Computed values

SrMg2TeO6 (R-3), at 2.5 GPa by r²SCAN+D4 → static dielectric constant κ 10.9
triclinic Rb₂I₂BrCl (P-1), (2+2) SL by r²SCAN+D3(BJ) → hole conductivity effective mass (directional harmonic mean) 2.369 m_0
zincblende copper(I) bromide by SOGGA → volume per atom 21.5 A^3/atom [expt.: volume 23.03 Å³/atom (diffraction)]
tetragonal ZrPd₂Au (I4/mmm) by DFT (LDA) → N(E) within ~0.2 eV of EF 0.320 states/eV per atom, average Fermi velocity 6.012 10⁵ m/s
Ga2Al2N3Sb (P3m1), at 5 GPa by DFT (r2SCAN) → N(E) within ~0.2 eV of EF 0.133 states/eV per atom
orthorhombic MgPb₄Se₅ (Immm) by DFT-PBEsol → volume per atom 26.9 A^3/atom
tetragonal Sr₄Bi₂O (I4mm) by DFT (LDA) (remark: doubtful: it includes the strain energy of another functional's geometry) → heat of formation -1.64 eV per atom
Na3In2GaO6 (P-31m), +2% uniaxial strain along [0001] by DFT-PBEsol (remark: without LO-TO splitting) → highest optical phonon frequency at Γ 501 1/cm
rhombohedral Mg₂NiCu₃ (R-3m), using the Mg₂IrCu₃ cell parameters by DFT-PBEsol → room-temperature resistivity 7.3 μΩ-cm
hexagonal LaZrSi₃ (P6₃/mmc) by v2-sregTM → N(E) within ~0.2 eV of EF 0.245 states/eV per atom
tetragonal Sr₂Cu₂CdO₂S₂ (I4/mmm) by hybrid DFT (HSE06) → computed bandgap 1.25 eV
tetragonal ScY₃Ag₂ (P4/mmm), using the LaY₃Ag₂ cell parameters by WC → N(E) within ~0.2 eV of EF 1.296 states/eV per atom
hexagonal Mn₂N (dimanganese nitride) (P6₃/mmc) by hybrid DFT (HSE06) → N(E) within ~0.2 eV of EF 0.468 states/eV per atom
orthorhombic Ba₂Au₃Pb (Pmm2) by hybrid DFT (HSE06) (remark: without LO-TO splitting) → highest optical phonon frequency at Γ 124 1/cm
tetragonal TaV₂Ga (P4/mmm) by PET-OMAD-S (machine-learned potential) → heat of formation -0.15 eV per atom
ZnIn6SnN8 (P-42m) by PET-OMat-S (machine-learned potential) (remark: without LO-TO splitting) → highest optical phonon frequency at Γ 593 1/cm